Calculated properties

When AlIn2N3 (Cmc21) is calculated with HSE, the calculated min. direct gap is 2.06 eV and the calculated band gap in the presence of spin-orbit coupling is 2.06 eV. When C8H6BrIN2O3 (P-1) is calculated with r2SCAN+rVV10, the bulk-to-shear modulus ratio is 2.11, the speed of sound (longitudinal) is 3.12 km/s, the shear wave velocity is 1.68 km/s, the mean sound speed is 1.88 km/s, the Debye temperature (Θ_D) is 243 K and the minimum lattice thermal conductivity is 0.68 W m⁻¹ K⁻¹. We ran HSE on NbNa3F7 (Cm) and found that its largest absolute integrated magnetization in any Nb atomic sphere is 0.51 μB. When ZnCoSc3 (Fmmm) is calculated with r²SCAN, the bulk modulus B_0 is 76 GPa. We ran r²SCAN on La2C2S (C2/c) (remark: metallic, and in good metals electrons carry most of the heat) and found that its bulk-to-shear modulus ratio is 1.93, its speed of sound (longitudinal) is 5.06 km/s, its shear wave velocity is 2.80 km/s, its mean sound speed is 3.12 km/s, its Debye temperature (Θ_D) is 338 K and its minimum lattice thermal conductivity is 0.78 W m⁻¹ K⁻¹. When Mo2Cs3I9 (P63/mmc) is calculated with r2SCAN+U+rVV10, the avg. spin mag. moment per Mo (own + induced) is 3 μB. We ran r²SCAN on Zr10RhSnSb4 (I422) and found that its absorptive part of the interband relative permittivity at 3 eV is 11 and its absorptive part of the interband relative permittivity at 5 eV is 9.9. When UAgK2Cl8 (P2/m) is calculated with r2SCAN+U, the μ_U is 1.12 μB. When AuSc2Y (Immm) is calculated with r²SCAN, the single-crystal elastic constant C44 is 32.0 GPa, the single-crystal elastic constant C55 is 45.2 GPa and the single-crystal elastic constant C66 is 46.6 GPa. When In3Au2PtY2Gd (Amm2) is calculated with r²SCAN, the ρλ figure of merit along the worst transport axis is 39.6 ×10⁻¹⁶ Ω m². We ran r2SCAN+rVV10 on Y6Sb2AsTe3 (C2/m) and found that its hyperbolic window width is 0.00 eV and its average interband ε₂ between 800 and 2500 nm is 9.1. When PdPtCuAl (F-43m) is calculated with r²SCAN (remark: elastically unstable), the mass density is 11.9 g/cm3. When Ag2PtPd6 (C2/m) is calculated with r²SCAN, the Drude plasma energy ħΩ_p is 4.52 eV, the rms Fermi velocity ⟨v_F²⟩^(1/2) is 3.23 ×10⁵ m/s, the resistivity–mean free path product (ρλ) is 10.3 ×10⁻¹⁶ Ω m², the lowest Drude plasma frequency is 4.22 eV, the largest intraband plasma frequency is 4.80 eV and the resistivity–mean free path product along the best axis is 9.51 ×10⁻¹⁶ Ω m². We ran r²SCAN on BaRhF5 (P212121) and found that its E(VB) − E(VB−1) is 0.00 eV. When EuFrSb (P4/nmm) is calculated with r2SCAN+rVV10, the valence band effective density of states N_v at room temperature is 4e+21 cm^-3, the E(VB) − E(VB−1) in the spin channel of the valence-band maximum is 0.00 eV and the splitting between the highest spin-up and highest spin-down valence states is 1.10 eV. When GaAgMgSc (F-43m) is calculated with r²SCAN, the Drude plasma energy ħΩ_p is 5.31 eV, the rms Fermi velocity ⟨v_F²⟩^(1/2) is 7.85 ×10⁵ m/s and the resistivity–mean free path product (ρλ) is 13.8 ×10⁻¹⁶ Ω m². When CuYBaS3 (P21/m) is calculated with r²SCAN, the bulk-to-shear modulus ratio is 1.75, the speed of sound (longitudinal) is 4.79 km/s, the shear wave velocity is 2.73 km/s, the mean sound speed is 3.04 km/s, the Debye temperature (Θ_D) is 312 K and the minimum lattice thermal conductivity is 0.68 W m⁻¹ K⁻¹. When Sr4Mn2O7 (P21/c) is calculated with r2SCAN+U, the single-crystal elastic constant C44 is 73.1 GPa, the single-crystal elastic constant C55 is 62.1 GPa, the single-crystal elastic constant C66 is 66.4 GPa, the single-crystal elastic constant C15 is 6.3 GPa, the single-crystal elastic constant C25 is 0.8 GPa and the single-crystal elastic constant C35 is 9.8 GPa. When ordered Mg0.5Zn2.5Ti2 (P4/mmm) is calculated with r²SCAN, the shear modulus μ is 62.4 GPa, the tensile modulus is 155 GPa, the Poisson's ratio is 0.24, the mass density is 5.76 g/cm3, the bulk modulus is 101 GPa and the universal elastic anisotropy (A_U) is 1.2. When pyrochlore dysprosium titanate is calculated with r²SCAN, the electric field gradient (EFG) V_zz at titanium nuclei is 4.46 ×10²¹ V/m², the quadrupole asymmetry parameter for titanium is 0.00, the magnitude of the Ti quadrupole coupling constant is 26.7 MHz and the highest Ti NQR frequency is 5.71 MHz. We ran r²SCAN on Sn8AgPd2 (C2/m) and found that its spectral reflectance R(λ) at 450 nm is 69 %, its spectral reflectance R(λ) at 550 nm is 70 %, its spectral reflectance R(λ) at 633 nm is 72 % and its spectral reflectance R(λ) at 650 nm is 72 %. When palladium antimonide (P21/m) is calculated with r²SCAN, the nearest-neighbour Pd–Sb distance is 2.76 Å. When PuLi8S6 (R-3) is calculated with r²SCAN, the abs(m_spin) on Pu (SOC) is 3.77 μB and the total spin mag. moment incl. SO coupling is 3.85 μB per formula unit. We ran r²SCAN on CaNiGe (P4/nmm) and found that its cell volume per atom is 19.1 Å^3/atom. When AmFrCl3 (I4/mcm) is calculated with r2SCAN+rVV10, the cell volume per atom is 34.7 Å^3/atom. We ran r2SCAN+rVV10 shifted to the HSE06 gap on V2K4S7 (C2/m) and found that its calculated absorption onset relative to the band gap is 0.03 eV, its photon energy hν at the 10 per micron onset of direct absorption is 2.07 eV and its maximum theoretical PV efficiency for a 0.5-micrometer-thick absorber (direct absorption only) is 25.5 %. When MgLi4TeO6 (C2) is calculated with r²SCAN, the ΔH_f is -2.12 eV/atom. Experimentally, Ca3BN3 (P4/mmm) has a volume of 14.78 Å³/atom (diffraction). We ran r²SCAN on Ca3BN3 (P63/m) and found that its cell volume per atom is 14.1 Å^3/atom. We ran r²SCAN on GaCr5S8 (Cm) and found that its m*_DOS (electrons) is 6.3 m_0, its effective density of states in the conduction band at room temperature is 4e+20 cm^-3, its energy separation to the next conduction band of the same spin is 0.01 eV, its effective mass of holes is 3.2 m_0, its m*_DOS,h is 3.2 m_0 and its valence band effective density of states N_v at room temperature is 1.4e+20 cm^-3. We ran r2SCAN+U on PuBiLi2O6 (R-3) and found that its avg. Bader vol. (Li) is 3.1 Å^3, its avg. Bader vol. (Bi) is 17.8 Å^3, its avg. Bader vol. (Pu) is 13.0 Å^3 and its avg. Bader vol. (O) is 15.3 Å^3. We ran r²SCAN on SnCuPdIr (F-43m) and found that its electron occupation of the 5s subshell per tin atom is 1.3, its tin 5s band centre (filled states only, Fermi level at zero) is -8.90 eV, its electron occupation of the 5p subshell per tin atom is 2.7 and its tin 5p band centre (filled states only, Fermi level at zero) is -4.72 eV. We ran r²SCAN on CuNi3 (Pmmm) and found that its d ln μ/d ln V of the magnetic moment μ is 0.96 and its bulk modulus is 203 GPa.